With GW (G0W0@r2SCAN), we obtain for Rh4As4Se3S (R3) a calculated band gap of 1.74 eV.
With hybrid DFT (HSE06), we obtain for CaLa2Li3 (P4/mmm) a calculated band gap of 0.00 eV.
Calculations on Ba₂LaBiO₆ (#12) (-4.5% strain along [010], no Poisson relaxation) with WC yield a calculated band gap of 2.48 eV. In the lab, unstrained Ba2LaBiO6 (monoclinic double perovskite, C2/m) shows an optical gap of 1.77 eV (powder, diffuse reflectance).
Calculations on CrB-type NbB with MS-B86bl yield a calculated band gap of 0.00 eV. Experiment gives NbB (Cmcm) a band gap of 0 eV (B_f, a metal, no gap).
Calculations on MgGa2GeN4 (Pm) with r2SCAN0 yield a calculated band gap of 3.89 eV.
With SOGGA, we obtain for Ag₃GeS₄ (#121) a calculated band gap of 0.00 eV.
With DD-PBE0, we obtain for Ga₂AlAs₃ (#156) (+3.6% (0001) biaxial strain) a calculated band gap of 0.59 eV.
Calculations on ScNbO4 (Cmc21) (+0.8% biaxial strain in the (001) plane) with WC yield a calculated band gap of 2.99 eV. Experimentally, unstrained ScNbO4 (monoclinic wolframite-type, P2/c) has a band gap of 4.8 eV (powder, UV-vis diffuse reflectance).
Calculations on Nb3Ru (Fm-3m) with DFT (LDA) yield a calculated band gap of 0.00 eV.
With DFT (PBEsol), we obtain for Nb6RhNi (Pm-3) a calculated band gap of 0.00 eV.
With r2SCANh, we obtain for Cd₂GeO₄ (#12) a calculated band gap of 1.87 eV. Experimentally, Cd2GeO4 (Pnma) has a band gap of 3.15 eV (powder, photoelectrolysis spectra).
With WC, we obtain for In₂GaP₂Bi (#8) a calculated band gap of 0.00 eV.
Calculations on KRuF₆ (#148) with hybrid DFT (HSE06) yield a calculated band gap of 3.89 eV.
Calculations on BaMgZnGa2 (F222) with HISS yield a calculated band gap of 0.00 eV.
Calculations on Ge3S2Se2Te2 (P3m1) with rVV10 yield a calculated band gap of 0.00 eV.
With hybrid DFT (HSE06), we obtain for FeCoSi₂ (#123) a calculated band gap of 0.00 eV.
Calculations on ScAuOSe (#67) with rev-vdW-DF2 (remark: doubtful: the gap is so narrow that the bands may be crossed or inverted) yield a calculated band gap of 0.13 eV.
Calculations on NH₄Br (#44) with r2SCAN+D3(BJ)-ATM yield a calculated band gap of 4.84 eV.
Calculations on CdSiS₃ (#148) with DFT (r2SCAN) yield a calculated band gap of 1.74 eV.
Calculations on Sr₂Se₅S (#1) with hybrid DFT (HSE06) yield a calculated band gap of 1.46 eV.
With hybrid DFT (HSE06), we obtain for bixbyite Ga₂O₃ (pressure: 4.5 GPa) a calculated band gap of 4.51 eV. Experimentally, Ga2O3 (phase not stated) at ambient pressure has a band gap of 4.6 eV (probably optical gap).
Calculations on beta-SrAl₂O₄ (#182) (cell parameters taken from BaAl₂O₄) with hybrid DFT (HSE06) yield a calculated band gap of 4.97 eV. As measured, unstrained SrAl2O4 (P21) has a band gap of 6.5 eV.
With GLLB-SC, we obtain for MgZnCdSnSe₄ (#82) a calculated band gap of 2.10 eV.
Calculations on Ru₃Cu₂Ag (#156) (cell parameters taken from Ru₃Ir₂Ag) with hybrid DFT (HSE06) yield a calculated band gap of 0.00 eV.